First-principles data

With r2SCAN+D3(BJ), we obtain for C7H6ClN3O4S2 in P1 a lattice constant a of 4.846 Å, a lattice constant b of 6.320 Å, a lattice constant c of 8.854 Å, a density of 1.909 g/cm³ and a mean distance to the nearest neighbour of 1.251 Å. Experimentally, it has a = 4.875, b = 6.401, c = 8.98 Å (single crystal, 293 K, single-crystal X-ray diffraction, on the paper's own axes).
With r2SCAN+D3(BJ), we obtain for trigonal V2Sn3Se10 in P-3m1, no. 164 (at 2 GPa) a lattice constant a of 3.681 Å, a lattice constant c of 28.93 Å, a density of 6.105 g/cm³, a mean distance to the nearest neighbour of 2.615 Å, a shortest distance from V to its first shell of neighbours of 2.537 Å and a longest distance from V to its first shell of neighbours of 2.539 Å.
Calculations on a two-dimensional structure of NbSe2Cl2 (+1% uniaxial strain in its plane, at right angles to a shortest lattice vector) with HSE06 hybrid DFT yield a lattice constant a of 6.345 Å, a lattice constant b of 11.50 Å, a mean distance to the nearest neighbour of 2.463 Å, a height between the outermost atoms of 4.321 Å, a shortest distance from Nb to its first shell of neighbours of 2.593 Å and a longest distance from Nb to its first shell of neighbours of 2.951 Å.
With HSE06 hybrid DFT, we obtain for monoclinic Cd2Zn4STe2Se3 in Cm, no. 8 (-1% biaxial strain in the (001) plane) a lattice constant a of 21.63 Å, a lattice constant b of 4.170 Å, a lattice constant c of 7.321 Å, a density of 5.379 g/cm³, a mean distance to the nearest neighbour of 2.488 Å and a shortest distance from S to its first shell of neighbours of 2.334 Å.
With HSE06 hybrid DFT, we obtain for rutile SnO2 (-0.8% uniaxial strain along [110]) a lattice constant a of 4.734 Å, a lattice constant c of 3.199 Å, a density of 6.982 g/cm³, a mean distance to the nearest neighbour of 2.049 Å, a shortest distance from O to its first shell of neighbours of 2.043 Å and a longest distance from O to its first shell of neighbours of 2.063 Å. Measurements on unstrained SnO2 (cassiterite, P42/mnm) find a density of 6.9 g/cm³ (average for mineral). Measurements on unstrained SnO2 (tetragonal, P42/mnm) find a = 4.738, c = 3.187 Å.
With r2SCAN meta-GGA, we obtain for InAl4As4Sb in I-4m2 (at 8 GPa) a lattice constant a of 4.016 Å, a lattice constant c of 28.35 Å, a density of 4.679 g/cm³, a mean distance to the nearest neighbour of 2.429 Å, a shortest distance from In to its first shell of neighbours of 2.543 Å and a longest distance from In to its first shell of neighbours of 2.543 Å.
Calculations on monoclinic V4AgAuS8 in Cm, no. 8 with r2SCAN meta-GGA yield a lattice constant a of 6.415 Å, a lattice constant b of 15.06 Å, a lattice constant c of 6.397 Å, a density of 4.746 g/cm³, a mean distance to the nearest neighbour of 2.325 Å and a β of the conventional cell of 120.0 °.
Calculations on hexagonal Ga2TeSe in P63mc, no. 186 (-1.6% biaxial strain in the (0001) plane) with r2SCAN+D3(BJ) yield a lattice constant a of 3.855 Å, a lattice constant c of 16.65 Å, a density of 5.362 g/cm³, a mean distance to the nearest neighbour of 2.485 Å, a shortest distance from Te to its first shell of neighbours of 2.603 Å and a longest distance from Te to its first shell of neighbours of 2.603 Å.
With DFT (PBEsol), we obtain for orthorhombic MnNi5Ga6 in Immm, no. 71 (-2% biaxial strain in the (001) plane) (remark: not the ground state) a lattice constant a of 3.920 Å, a lattice constant b of 5.815 Å, a lattice constant c of 12.33 Å, a density of 9.056 g/cm³, a mean distance to the nearest neighbour of 2.438 Å and a shortest distance from Ga to its first shell of neighbours of 2.422 Å.
With r2SCAN meta-GGA, we obtain for tetragonal CaPt2GaPb in P4/nmm, no. 129 (-0.8% biaxial strain in the (001) plane) a lattice constant a of 4.185 Å, a lattice constant c of 12.00 Å, a density of 11.18 g/cm³, a mean distance to the nearest neighbour of 2.752 Å, a shortest distance from Ga to its first shell of neighbours of 2.542 Å and a longest distance from Ga to its first shell of neighbours of 2.542 Å.
Calculations on MgCu7S5Se3 in P3m1 (+1.5% biaxial strain in the (0001) plane) with r2SCAN meta-GGA yield a lattice constant a of 3.797 Å, a lattice constant c of 24.56 Å, a density of 4.692 g/cm³, a mean distance to the nearest neighbour of 2.281 Å, a shortest distance from Se to its first shell of neighbours of 2.359 Å and a longest distance from Se to its first shell of neighbours of 2.484 Å.
With r2SCAN meta-GGA, we obtain for monoclinic Y2Ni2CGe2 in C2/m, no. 12 a lattice constant a of 10.72 Å, a lattice constant b of 3.943 Å, a lattice constant c of 6.811 Å, a density of 6.619 g/cm³, a mean distance to the nearest neighbour of 2.175 Å and a β of the conventional cell of 128.0 °.
Calculations on tetragonal Lu2BiO2 in I4/mmm, no. 139 (at 4 GPa) with r2SCAN meta-GGA yield a lattice constant a of 3.754 Å, a lattice constant c of 12.95 Å, a density of 10.75 g/cm³, a mean distance to the nearest neighbour of 2.419 Å, a shortest distance from O to its first shell of neighbours of 2.170 Å and a longest distance from O to its first shell of neighbours of 2.170 Å. Experiment gives Lu2BiO2 (ThCr2Si2 type, I4/mmm) at ambient pressure a = 3.806, c = 13.023 Å (polycrystal, oxygen-deficient, nominal Lu2O0.7Bi2.0, powder XRD Rietveld).
Calculations on tetragonal Cs2AgAuCl6 in I4/mmm, no. 139 (+2.4% uniaxial strain along [001]) with DFT (PBEsol) yield a lattice constant a of 7.176 Å, a lattice constant c of 11.25 Å, a density of 4.492 g/cm³, a mean distance to the nearest neighbour of 2.599 Å, a shortest distance from Cl to its first shell of neighbours of 2.327 Å and a longest distance from Cl to its first shell of neighbours of 2.374 Å. As measured, unstrained Cs2AgAuCl6 (K7_6, I4/mmm) has a = 7.39, c = 11.03 Å.
Calculations on trigonal PbCd5S6 in P3m1, no. 156 with DFT (PBEsol) yield a lattice constant a of 4.150 Å, a lattice constant c of 21.10 Å, a density of 5.073 g/cm³ and a mean distance to the nearest neighbour of 2.549 Å.
Calculations on orthorhombic CoIn2 in Fddd, no. 70 (+1.5% uniaxial strain along [001]) with r2SCAN meta-GGA yield a lattice constant a of 5.136 Å, a lattice constant b of 9.468 Å, a lattice constant c of 17.95 Å, a density of 8.782 g/cm³, a mean distance to the nearest neighbour of 2.659 Å and a shortest distance from Co to its first shell of neighbours of 2.651 Å. As measured, CoIn2 (Fddd) has a = 5.3, b = 9.405, c = 17.858 Å (295 K, X-ray diffraction, on the paper's own axes). As measured, unstrained CoIn2 (CuMg2 type, Fddd) has a density of 8.68 g/cm³.
Calculations on hexagonal Cu3Sn in P63/mmc, no. 194 with r2SCAN meta-GGA yield a lattice constant a of 5.542 Å, a lattice constant c of 4.241 Å, a density of 9.105 g/cm³, a mean distance to the nearest neighbour of 2.612 Å, a shortest distance from Cu to its first shell of neighbours of 2.574 Å and a longest distance from Cu to its first shell of neighbours of 2.969 Å. As measured, Cu3Sn (phase not stated) has a density of 8.9 g/cm³ (298 K).
With DFT (PBEsol), we obtain for tetragonal HfPt2Ni in I4/mmm, no. 139 a lattice constant a of 3.897 Å, a lattice constant c of 7.848 Å, a density of 17.48 g/cm³ and a mean distance to the nearest neighbour of 2.756 Å.
With r2SCAN meta-GGA, we obtain for La8IrRuZn6 in Cmmm (at 1 GPa) a lattice constant a of 7.337 Å, a lattice constant b of 14.81 Å, a lattice constant c of 7.334 Å, a density of 7.487 g/cm³, a mean distance to the nearest neighbour of 3.155 Å and a shortest distance from Ru to its first shell of neighbours of 3.144 Å.
With HSE06+D3, we obtain for rhombohedral ScSiSe3 in R-3, no. 148 a lattice constant a of 6.473 Å, a lattice constant c of 20.57 Å, a density of 4.138 g/cm³ and a mean distance to the nearest neighbour of 2.364 Å.
With HSE06 hybrid DFT, we obtain for monoclinic Ag2AlGaS2Te2 in C2, no. 5 a lattice constant a of 8.632 Å, a lattice constant b of 11.13 Å, a lattice constant c of 5.922 Å, a density of 5.065 g/cm³, a mean distance to the nearest neighbour of 2.456 Å and a β of the conventional cell of 133.3 °.
With r2SCAN+rVV10, we obtain for Pt3SSe2Te3 in P3m1 a lattice constant a of 3.869 Å, a lattice constant c of 15.79 Å, a density of 9.392 g/cm³ and a mean distance to the nearest neighbour of 2.582 Å.
With DFT (PBEsol), we obtain for trigonal HfTaZr in P3m1, no. 156 a lattice constant a of 4.825 Å, a lattice constant c of 3.001 Å, a density of 12.37 g/cm³, a mean distance to the nearest neighbour of 2.895 Å and a shortest distance from Ta to another atom of 2.842 Å.
With r2SCAN meta-GGA, we obtain for tetragonal W3MoCu2Al10 in P4/mmm, no. 123 a lattice constant a of 5.313 Å, a lattice constant c of 8.199 Å, a density of 7.493 g/cm³, a mean distance to the nearest neighbour of 2.656 Å, a shortest distance from Cu to its first shell of neighbours of 2.657 Å and a longest distance from Cu to its first shell of neighbours of 2.714 Å.
With r2SCAN meta-GGA, we obtain for monoclinic InBiS2 in C2/m, no. 12 a lattice constant a of 17.02 Å, a lattice constant b of 3.764 Å, a lattice constant c of 6.535 Å, a density of 6.202 g/cm³, a mean distance to the nearest neighbour of 2.642 Å and a β of the conventional cell of 97.11 °.
With HSE06 hybrid DFT, we obtain for rhombohedral Sn3Ge2SiN8 in R3m, no. 160 (-0.5% uniaxial strain along [1-100]) a lattice constant a of 6.014 Å, a lattice constant c of 14.77 Å, a density of 6.884 g/cm³, a mean distance to the nearest neighbour of 1.921 Å, a shortest distance from Si to its first shell of neighbours of 1.781 Å and a longest distance from Si to its first shell of neighbours of 1.846 Å.
With r2SCAN meta-GGA, we obtain for orthorhombic Pb2CdSnTe4 in Cccm, no. 66 a lattice constant a of 9.017 Å, a lattice constant b of 12.76 Å, a lattice constant c of 9.023 Å, a density of 7.394 g/cm³, a mean distance to the nearest neighbour of 3.141 Å and a shortest distance from Sn to its first shell of neighbours of 3.151 Å.
With HSE06 hybrid DFT, we obtain for BaLiBi in P63/mmc a lattice constant a of 4.993 Å, a lattice constant c of 9.242 Å, a density of 5.878 g/cm³, a mean distance to the nearest neighbour of 3.154 Å, a shortest distance from Li to its first shell of neighbours of 2.883 Å and a longest distance from Li to its first shell of neighbours of 2.883 Å. When BaLiBi (P63/mmc) is measured, a = 4.992 Å (single crystal, 200 K, single-crystal X-ray diffraction).
With r2SCAN meta-GGA, we obtain for cubic Sc3InO in Pm-3m, no. 221 a lattice constant a of 4.443 Å, a density of 5.029 g/cm³, a mean distance to the nearest neighbour of 2.406 Å, a shortest distance from O to its first shell of neighbours of 2.222 Å and a longest distance from O to its first shell of neighbours of 2.222 Å.
With r2SCAN+D3(BJ), we obtain for triclinic C12H11Cl3CoN6 in P-1, no. 2 (at 1 GPa) a lattice constant a of 6.449 Å, a lattice constant b of 9.616 Å, a lattice constant c of 12.12 Å, a density of 1.858 g/cm³, a mean distance to the nearest neighbour of 1.247 Å and a shortest distance from Cl to its first shell of neighbours of 1.999 Å. In experiments on C12H11Cl3CoN6 (P-1), a = 6.717, b = 9.674, c = 12.513 Å (single crystal, 100 K, single-crystal X-ray diffraction, on the paper's own axes).
With r2SCAN meta-GGA, we obtain for rhombohedral Au6In5Bi in R32, no. 155 (+1.5% uniaxial strain along [1-100]) a lattice constant a of 7.608 Å, a lattice constant c of 16.71 Å, a density of 11.84 g/cm³, a mean distance to the nearest neighbour of 2.803 Å, a shortest distance from Bi to its first shell of neighbours of 2.973 Å and a longest distance from Bi to its first shell of neighbours of 2.991 Å.
With HSE06 hybrid DFT, we obtain for Sc4TeSe5 in C2 (+1.2% uniaxial strain along [100]) a lattice constant a of 12.00 Å, a lattice constant b of 6.812 Å, a lattice constant c of 7.476 Å, a density of 4.599 g/cm³, a mean distance to the nearest neighbour of 2.694 Å and a shortest distance from Te to its first shell of neighbours of 2.852 Å.